Calculated properties

intermetallic Ba2Zn3 (Immm) by r2SCAN+rVV10 → bulk elastic modulus 28 GPa
intermetallic LiZn3Ga (Cmcm) by r2SCAN → ΔHf -0.12 eV atom⁻¹
eta-Mn3N2 (I4/mmm), (001) surface by r2SCAN (remark: on (001), O next to Mn, H to N) → r2SCAN final-state (FS) energy of H2O split into neighbouring adsorbates -0.07 eV
Lu3MgCo2 (P4/mmm) by r2SCAN → maximum on-site magnetic moment 1.32 μB, saturation magnetic polarisation Js 0.11 T, unsigned degree of spin polarisation at EF 46 %, lowest energy among non-FM spin configurations, referenced to FM 12 meV per magnetic atom
O4SiZn2-II by a hybrid's calculation of manganese's light (HSE06 ΔSCF on r2SCAN+U's structure, scaled to measurement) → Mn²⁺ photoluminescence (PL) energy 2.296 eV
spinel HgIn2S4, (310)-oriented surface by r2SCAN → ΔE_ads of undissociated H2 at the r²SCAN level -0.06 eV
Ba3O5Sc2Te (P4/mmm), neutral vacant oxygen site by r2SCAN → net magnetic moment of the vacancy supercell relative to the pristine supercell 0.00 μB
intermetallic LaIr3Ga2 (P6/mmm) by r2SCAN → bulk elastic modulus 183 GPa
CdInSbTe (Pmm2) by r2SCAN+rVV10 → density 5.68 g/cm³, formation energy with respect to competing phases 56 meV atom⁻¹, cohesive energy 2.62 eV atom⁻¹
bismuth scandium tantalum oxide (Bi11Sc12TaO48) (C2) by r2SCANh → calculated band gap 2.61 eV
LaOPZn (P4/nmm) by HSE06 → V/N 18.2 Å^3/atom
rutile CrO2 (P42/mnm) by r2SCAN → maximum on-site magnetic moment 1.83 μB, saturation magnetic polarisation Js 0.83 T, unsigned degree of spin polarisation at EF 100 %, lowest energy among non-FM spin configurations, referenced to FM 49.4 meV per magnetic atom; vs experiment: saturation magnetisation 0.616 T (tetragonal, powder, acicular recording particles)
Ba3O6Sb2 (P-1), start: r²SCAN by GW (G₀W₀@r2SCAN) → calculated band gap 4.80 eV
intermetallic Dy2Ir2Sn (C2/c), (11-1)-oriented surface by r2SCAN → work function 3.59 eV
scandium gallium arsenide (Sc2GaAs) (Cmcm) by r2SCAN+rVV10 → shear elastic modulus 54 GPa, modulus of elasticity 134 GPa
C27CoSi26 (F-43m) by r2SCAN → ΔHf -0.21 eV atom⁻¹
tetragonal CaTiO3 (I4/mcm) by the study of doping limits (r2SCAN, against HSE06's band edges) → CBM energy minus n-type Fermi-level pinning energy -0.65 eV
thallium silver gallium telluride (TlAg2GaTe4) (I-4), (100)-oriented surface by RPBE (remark: relaxed again to a volume 14% larger than its try's) → RPBE ΔE_ads(*H) 0.57 eV
Cu2MgSSe3Si (Cm), antimony atom occupying a selenium lattice site by r2SCAN, against HSE06's band edges → acceptor ionization energy ΔEA from the valence band edge 1.27 eV, min(ET − EV, EC − ET) for the deepest defect level 0.95 eV
Hg2CdTe2S (P3m1) by r2SCAN+rVV10 → bulk elastic modulus 47 GPa
intermetallic LiSc2Os (Fm-3m) by r2SCAN+rVV10 → shear elastic modulus 39 GPa, modulus of elasticity 103 GPa
Bi2In2Se5 (P3m1), neutral Se vacancy by r2SCAN+rVV10 → net magnetic moment of the vacancy supercell relative to the pristine supercell 0.00 μB
lanthanum gallium oxide (La4Ga6O15) (Ima2) by r2SCAN → average electron effective mass 0.40 m_0
dysprosium tantalum germanide (Dy2Ta3Ge4) (P21/c), (100)-oriented surface by r2SCAN → E_surf 1.50 J/m2